Simulation summary

Q: What does PBEsol give for double perovskite Ba2MgWO6 (Fm-3m)?
A: The isotropic Poisson ratio (VRH) is 0.251, the longitudinal wave velocity of the polycrystalline aggregate is 5.785 km/s, the vt (polycrystal) is 3.337 km/s and the ΘD (elastic) is 466.5 K.

Q: What does PBEsol give for cubic NbRu2Ti (Fm-3m)?
A: The isotropic Poisson ratio (VRH) is 0.363, the longitudinal wave velocity of the polycrystalline aggregate is 5.984 km/s, the vt (polycrystal) is 2.772 km/s and the ΘD (elastic) is 378.7 K.

Q: What does PBEsol give for cubic BAs (at 2.5 GPa)?
A: The isotropic Poisson ratio (VRH) is 0.160, the longitudinal wave velocity of the polycrystalline aggregate is 7.822 km/s, the vt (polycrystal) is 4.976 km/s and the ΘD (elastic) is 687.1 K.
In the lab, BAs (cubic, F-43m) at ambient pressure shows a Poisson's ratio of 0.22. In the lab, BAs (zincblende, F-43m) at ambient pressure shows a Debye temperature of 800 K.

Q: What does rev-vdW-DF2 give for TiOs (Pm-3m) (on the lattice of HfOs)?
A: The isotropic Poisson ratio (VRH) is 0.212, the longitudinal wave velocity of the polycrystalline aggregate is 4.521 km/s, the vt (polycrystal) is 2.734 km/s and the ΘD (elastic) is 349.7 K.

Task: estimate the PBEsol result for cubic Li3Sb (-1.6% uniaxial strain along [110]).
Answer: isotropic Poisson ratio (VRH) 0.179, longitudinal wave velocity of the polycrystalline aggregate 4.569 km/s, vt (polycrystal) 2.856 km/s and ΘD (elastic) 365.1 K

Q: What does PBEsol give for rock-salt RbBr (Fm-3m) (at 3 GPa)?
A: The isotropic Poisson ratio (VRH) is 0.364.
Experiment gives RbBr (rock salt, Fm-3m) at ambient pressure a Poisson's ratio of 0.298 (single crystal, 295 K, Hill average of single-crystal constants, ultrasonic pulse).

Q: What does PET-OMAD-S (machine-learned potential) give for Sc3SnC (Pm-3m)?
A: The isotropic Poisson ratio (VRH) is 0.183, the longitudinal wave velocity of the polycrystalline aggregate is 6.600 km/s, the vt (polycrystal) is 4.111 km/s and the ΘD (elastic) is 514.9 K.

Q: What does PBEsol give for rocksalt CaSe (+0.75% uniaxial strain along [001])?
A: The isotropic Poisson ratio (VRH) is 0.225, the longitudinal wave velocity of the polycrystalline aggregate is 4.991 km/s, the vt (polycrystal) is 2.973 km/s and the ΘD (elastic) is 333.4 K.

Q: What does PBEsol give for rock-salt CaS (Fm-3m) (at 2 GPa)?
A: The isotropic Poisson ratio (VRH) is 0.235, the longitudinal wave velocity of the polycrystalline aggregate is 6.854 km/s, the vt (polycrystal) is 4.032 km/s and the ΘD (elastic) is 477.3 K.

Task: estimate the PBEsol result for cubic MoH2 (Fm-3m).
Answer: isotropic Poisson ratio (VRH) 0.313, longitudinal wave velocity of the polycrystalline aggregate 6.746 km/s, vt (polycrystal) 3.521 km/s and ΘD (elastic) 614.6 K

Task: estimate the PBEsol result for cubic NaAg2 (Fd-3m).
Answer: isotropic Poisson ratio (VRH) 0.292, longitudinal wave velocity of the polycrystalline aggregate 3.822 km/s, vt (polycrystal) 2.071 km/s and ΘD (elastic) 252.9 K
Experiment gives NaAg2 (Fd-3m) a Debye temperature of 233 K (polycrystal, calorimetric, low-temperature heat capacity).

Q: What does PBE give for rock-salt NaBr (Fm-3m)?
A: The isotropic Poisson ratio (VRH) is 0.257, the longitudinal wave velocity of the polycrystalline aggregate is 3.329 km/s, the vt (polycrystal) is 1.904 km/s and the ΘD (elastic) is 208.7 K.
Experimentally, it has a Poisson's ratio of 0.27 (single crystal, 300 K, isotropic average of handbook single-crystal elastic constants), a longitudinal speed of sound of 3.33 km/s (298 K), a transverse speed of sound of 1.912 km/s (NaCl structure, polycrystal, derived from elastic constants and density, VRH average) and a Debye temperature of 224 K (NaCl structure, 298 K, from elastic constants).

Task: estimate the PBEsol result for zincblende BN.
Answer: isotropic Poisson ratio (VRH) 0.123, Vickers hardness HV from an empirical formula 58.84 GPa, longitudinal wave velocity of the polycrystalline aggregate 16.07 km/s, vt (polycrystal) 10.54 km/s and ΘD (elastic) 1905 K
As measured, BN (F-43m) has a Poisson's ratio of 0.12 (cubic), a Knoop hardness of 4700 kgf/mm² (cubic, 298 K), a longitudinal speed of sound of 16365 m/s (cubic, polycrystal, sintered single-phase compact), a transverse speed of sound of 10.78 km/s (zincblende, orientational average, from measured elastic moduli) and a Debye temperature of 1700 K (zincblende, derived from infrared spectrum, infrared spectroscopy).

Task: estimate the PW91 result for cubic Ca3GeP (Pm-3m).
Answer: isotropic Poisson ratio (VRH) 0.240, longitudinal wave velocity of the polycrystalline aggregate 5.209 km/s, vt (polycrystal) 3.045 km/s and ΘD (elastic) 319.6 K

Task: estimate the PBEsol result for rock-salt CsF (Fm-3m).
Answer: isotropic Poisson ratio (VRH) 0.316, longitudinal wave velocity of the polycrystalline aggregate 2.919 km/s, vt (polycrystal) 1.514 km/s and ΘD (elastic) 169.4 K
In the lab, CsF (Fm-3m) shows a Poisson's ratio of 0.318 (Voigt-Reuss-Hill average of Haussühl's measured elastic constants) and a Debye temperature of 245 K.

Q: What does PBEsol give for auricupride (AuCu3) (at 4 GPa)?
A: The isotropic Poisson ratio (VRH) is 0.356, the longitudinal wave velocity of the polycrystalline aggregate is 4.644 km/s, the vt (polycrystal) is 2.198 km/s and the ΘD (elastic) is 317.4 K.
In the lab, AuCu3 (Pm-3m) at ambient pressure shows a Debye temperature of 285 K (calorimetric, ordered).

Q: What does PBEsol give for WVC2 (Pmm2)?
A: The isotropic Poisson ratio (VRH) is 0.254, the longitudinal wave velocity of the polycrystalline aggregate is 7.455 km/s, the vt (polycrystal) is 4.280 km/s and the ΘD (elastic) is 664.0 K.

Task: estimate the PBEsol result for Ru3Al (Immm).
Answer: isotropic Poisson ratio (VRH) 0.296, longitudinal wave velocity of the polycrystalline aggregate 6.564 km/s, vt (polycrystal) 3.532 km/s and ΘD (elastic) 495.0 K

Task: estimate the PBEsol result for zincblende InP (+3% uniaxial strain along [001]).
Answer: isotropic Poisson ratio (VRH) 0.286, longitudinal wave velocity of the polycrystalline aggregate 4.750 km/s, vt (polycrystal) 2.600 km/s and ΘD (elastic) 293.1 K
In experiments on InP (zincblende, F-43m), the Poisson's ratio is 0.369 (single crystal, 300 K, stress and transverse strain within {111} plane, from measured elastic constants, ultrasonic wave velocities). In experiments on unstrained InP (F-43m), the transverse speed of sound is 3.1 km/s and the Debye temperature is 425 K. In experiments on unstrained InP (zincblende, F-43m), the longitudinal speed of sound is 5.13 km/s (300 K).

Task: estimate the PBE result for rocksalt SrO.
Answer: isotropic Poisson ratio (VRH) 0.232, longitudinal wave velocity of the polycrystalline aggregate 5.687 km/s, vt (polycrystal) 3.359 km/s and ΘD (elastic) 426.5 K
When SrO (Fm-3m) is measured, the Poisson's ratio is 0.21 (cubic, polycrystal, 293 K), the longitudinal speed of sound is 5.674 km/s (300 K, Hill average of single-crystal elastic constants), the transverse speed of sound is 3.49 km/s (240 K, Hill average of single-crystal elastic constants) and the Debye temperature is 437.8 K (rock salt, 298 K, from elastic constants, Hill average of single-crystal elastic constants, ultrasonic pulse).

Q: What does PBEsol give for cubic Zr3WN4 (Pm-3m)?
A: The isotropic Poisson ratio (VRH) is 0.279, the longitudinal wave velocity of the polycrystalline aggregate is 7.163 km/s, the vt (polycrystal) is 3.967 km/s and the ΘD (elastic) is 585.2 K.

Q: What does PBEsol give for C15 ZrV2 (Fd-3m)?
A: The isotropic Poisson ratio (VRH) is 0.456, the longitudinal wave velocity of the polycrystalline aggregate is 5.033 km/s, the vt (polycrystal) is 1.439 km/s and the ΘD (elastic) is 194.2 K.
As measured, it has a Debye temperature of 219 K (Laves phase, calorimetric).

Task: estimate the PBEsol result for rock-salt LaP (Fm-3m).
Answer: isotropic Poisson ratio (VRH) 0.253, longitudinal wave velocity of the polycrystalline aggregate 5.128 km/s, vt (polycrystal) 2.949 km/s and ΘD (elastic) 326.3 K

Task: estimate the LDA result for rock-salt BaO (Fm-3m).
Answer: isotropic Poisson ratio (VRH) 0.296, longitudinal wave velocity of the polycrystalline aggregate 4.735 km/s, vt (polycrystal) 2.549 km/s and ΘD (elastic) 310.4 K
When it is measured, the Poisson's ratio is 0.282 (rock salt, 280 K, adiabatic, Hill average of single-crystal constants, ultrasonic pulse), the longitudinal speed of sound is 4.523 km/s (rock salt, 298 K, adiabatic, Hill average of single-crystal constants, ultrasonic pulse), the transverse speed of sound is 2.43 km/s (rock salt, polycrystal) and the Debye temperature is 297 K (rock salt, 296 K, from elastic constants, Hill average of single-crystal constants).

Q: What does PBEsol give for C (Fd-3m)?
A: The isotropic Poisson ratio (VRH) is 0.080, the longitudinal wave velocity of the polycrystalline aggregate is 18.03 km/s, the vt (polycrystal) is 12.19 km/s and the ΘD (elastic) is 2226 K.
In experiments on it, the Poisson's ratio is 0.07 (diamond, 298 K), the longitudinal speed of sound is 17.5 km/s (diamond), the transverse speed of sound is 12.3 km/s (diamond, derived from measured elastic constants) and the Debye temperature is 1860 K (diamond, approximate).

Task: estimate the PBEsol result for cubic K2NaScF6 (Fm-3m) (on the lattice of K2NaAlF6).
Answer: isotropic Poisson ratio (VRH) 0.308, longitudinal wave velocity of the polycrystalline aggregate 6.385 km/s, vt (polycrystal) 3.361 km/s and ΘD (elastic) 471.3 K

Q: What does PET-OMAD-S (machine-learned potential) give for half-Heusler ZrNiSn (F-43m)?
A: The isotropic Poisson ratio (VRH) is 0.266, the longitudinal wave velocity of the polycrystalline aggregate is 5.225 km/s, the vt (polycrystal) is 2.950 km/s and the ΘD (elastic) is 368.6 K.
Experimentally, it has a Poisson's ratio of 0.249 (half-Heusler, polycrystal, RUS) and a Debye temperature of 398 K (from elastic constants, speeds of sound).

Q: What does PBEsol give for rocksalt MgSe (Fm-3m)?
A: The isotropic Poisson ratio (VRH) is 0.223, the longitudinal wave velocity of the polycrystalline aggregate is 5.426 km/s, the vt (polycrystal) is 3.240 km/s and the ΘD (elastic) is 392.0 K.

Q: What does PBEsol give for cubic WRuSi (F-43m)?
A: The isotropic Poisson ratio (VRH) is 0.343, the longitudinal wave velocity of the polycrystalline aggregate is 5.756 km/s, the vt (polycrystal) is 2.816 km/s and the ΘD (elastic) is 373.4 K.

Q: What does PBEsol give for rocksalt NaF (Fm-3m)?
A: The isotropic Poisson ratio (VRH) is 0.235, the longitudinal wave velocity of the polycrystalline aggregate is 5.731 km/s, the vt (polycrystal) is 3.374 km/s and the ΘD (elastic) is 481.1 K.
When it is measured, the Poisson's ratio is 0.24, the longitudinal speed of sound is 5.663 km/s (NaCl structure, polycrystal, derived from elastic constants and density, VRH average), the transverse speed of sound is 3.34 km/s (rock salt, polycrystal) and the Debye temperature is 492 K (NaCl structure, from elastic constants, near 0 K).

Task: estimate the PET-OMAD-S (machine-learned potential) result for rocksalt SnTe (Fm-3m).
Answer: isotropic Poisson ratio (VRH) 0.286, longitudinal wave velocity of the polycrystalline aggregate 3.312 km/s, vt (polycrystal) 1.812 km/s and ΘD (elastic) 191.5 K
Measurements on it find a Poisson's ratio of 0.267 (isotropic average of measured elastic constants), a longitudinal speed of sound of 3.23 km/s (298 K), a transverse speed of sound of 1838 m/s and a Debye temperature of 132 K (cubic).

Task: estimate the LDA result for cubic KI (Fm-3m).
Answer: isotropic Poisson ratio (VRH) 0.302, longitudinal wave velocity of the polycrystalline aggregate 2.733 km/s, vt (polycrystal) 1.455 km/s and ΘD (elastic) 142.1 K
Measurements on it find a Poisson's ratio of 0.289 (rock salt, single crystal, 295 K, Hill average of single-crystal constants, ultrasonic pulse), a longitudinal speed of sound of 2.498 km/s (rock salt, single crystal, 300 K, Hill average of single-crystal constants, ultrasonic pulse), a transverse speed of sound of 1.382 km/s (rock salt, single crystal, 295 K, Hill average of single-crystal constants, ultrasonic pulse) and a Debye temperature of 132 K (limit as T approaches 0 K).